DFT results

r2SCAN meta-GGA predicts that Y2Ni3B6 (space group Cmmm) has a mean atomic volume of 10.5 Å³/atom. r2SCAN+U gives Sr3Cr2O6 (space group I4/mmm) a mean atomic volume of 13.7 Å³/atom. r2SCAN meta-GGA predicts that Zr3SiN (space group Cmcm) has a mean atomic volume of 16.6 Å³/atom. r2SCAN+rVV10 predicts that Rb2HfBr2Cl4 (space group I4/mmm) has a mean atomic volume of 29.7 Å³/atom. r2SCAN meta-GGA gives Ag2Cr3TaS8 (space group Pm) a mean atomic volume of 19.9 Å³/atom. r2SCAN meta-GGA gives Sc4MgRu (space group P4/mmm) a mean atomic volume of 21.7 Å³/atom. r2SCAN meta-GGA predicts that EuYSi2O7 (space group C2) has a mean atomic volume of 13.3 Å³/atom. r2SCAN meta-GGA predicts that Y2NiPdC (space group P4/mmm) has a mean atomic volume of 17.8 Å³/atom. r2SCAN meta-GGA gives PdAg2Bi (space group F-43m) a mean atomic volume of 19.3 Å³/atom. r2SCAN meta-GGA gives ZrTiSi (space group P4/nmm) a mean atomic volume of 17.7 Å³/atom. r2SCAN meta-GGA predicts that Fe3Ni2Pd3 (space group Pmmm) has a mean atomic volume of 12.9 Å³/atom. r2SCAN meta-GGA gives YRhAl (space group Pnma) a mean atomic volume of 19.1 Å³/atom. r2SCAN meta-GGA gives Sc4SnBiO (space group Cmcm) a mean atomic volume of 20.6 Å³/atom. r2SCAN meta-GGA predicts that La6Mg23Se (space group Fm-3m) has a mean atomic volume of 26.1 Å³/atom. r2SCAN+rVV10 gives KMnThS3 (space group Cmcm) a mean atomic volume of 25.2 Å³/atom. r2SCAN meta-GGA predicts that Nd3Si2O8Cl (space group C2/c) has a mean atomic volume of 14.1 Å³/atom. As measured, it has a volume of 13.94 Å³/atom (diffraction). r2SCAN meta-GGA gives Rh5Zn4Al (space group P4/mmm) a mean atomic volume of 13.3 Å³/atom. r2SCAN meta-GGA predicts that YCo2Sb2 (space group P4/nmm) has a mean atomic volume of 18.8 Å³/atom. r2SCAN+rVV10 gives NaAgSrBr4 (space group Imma) a mean atomic volume of 31.4 Å³/atom. r2SCAN meta-GGA predicts that RbPtPb2 (space group Cmcm) has a mean atomic volume of 30.5 Å³/atom. r2SCAN meta-GGA gives Ta6Mo3Ir (space group P2_1/m) a mean atomic volume of 16.7 Å³/atom. r2SCAN+rVV10 predicts that Y3SbS (space group Cmcm) has a mean atomic volume of 25.6 Å³/atom. r2SCAN meta-GGA predicts that SrFeRuGe2 (space group I-4m2) has a mean atomic volume of 18.8 Å³/atom. r2SCAN+rVV10 gives KPaS2 (space group R-3m) a mean atomic volume of 25.7 Å³/atom. r2SCAN meta-GGA predicts that InCrSe2 (space group R3m) has a mean atomic volume of 22.8 Å³/atom. r2SCAN meta-GGA gives rubidium sesquioxide (space group Fdd2) a mean atomic volume of 20.0 Å³/atom. Experimentally, Rb4(O2)3 (I-43d) has a volume of 20.03 Å³/atom (diffraction). r2SCAN meta-GGA predicts that Ti2V2Ir (space group I4/mmm) has a mean atomic volume of 14.6 Å³/atom. r2SCAN+rVV10 gives Cs3LiPa2Se6 (space group C2/m) a mean atomic volume of 32.8 Å³/atom. r2SCAN meta-GGA gives Sr2Zn3Ge (space group Fmmm) a mean atomic volume of 24.7 Å³/atom. r2SCAN meta-GGA predicts that KNbO2F2 (space group P2_1/m) has a mean atomic volume of 15.7 Å³/atom. r2SCAN+rVV10 predicts that Cs2CdBr4 (space group P21/c) has a mean atomic volume of 39.2 Å³/atom. Measurements on Cs2CdBr4 (Pnma) find a volume of 40.60 Å³/atom (diffraction). r2SCAN meta-GGA gives LaMgPd4Ga2 (space group R-3m) a mean atomic volume of 17.9 Å³/atom.